Computed values

- ZrHfGeN (R3m, no. 160), -3% axial strain in the [0001] direction: PET-OMat-S (machine-learned potential) average volume per atom 15.7 Å³ per atom
- FeNi$_7$ (Cmmm, no. 65), -1.2% axial strain in the [001] direction: PBEsol average volume per atom 10.4 Å³ per atom
- Rh, 7.5 GPa: PBE average volume per atom 13.7 Å³ per atom [lab value: Rh (Fm-3m) at ambient pressure: volume 13.75 Å³/atom (diffraction)]
- InGaZnO$_4$ (R3m, no. 160), under biaxial strain of +2.4% in the (0001) plane: SevenNet-l3i5 (machine-learned potential) average volume per atom 12.5 Å³ per atom
- Ga$_2$TeSe (P3m1, no. 156): r²SCAN+D3(BJ) average volume per atom 27.4 Å³ per atom
- Ga8TeSe7 (P3m1): PBE+D3(BJ) average volume per atom 25.3 Å³ per atom
- Zn$_5$Sb (R32, no. 155): PBE average volume per atom 19.9 Å³ per atom
- rock-salt RbI (Fm-3m): r2SCAN average volume per atom 50.7 Å³ per atom [lab value: volume 49.47 Å³/atom (diffraction)]